Calculated properties

Mg4Se3S (R3m); HSEsol; volume: 31.3 Å³/atom
yttrium gold silicide YAuSi (Cmc21); PET-OMAD-S (machine-learned potential); volume: 20.1 Å³/atom; vs lab value: YAuSi (P63mc): volume = 20.03 Å³/atom (diffraction)
Al3InGa4P6Sb2 (Pm); PET-OMat-S (machine-learned potential); volume: 23.6 Å³/atom
RbCeSe2 (R-3m); PBEsol; volume: 31.8 Å³/atom; vs lab value: volume = 32.86 Å³/atom (153 K, diffraction)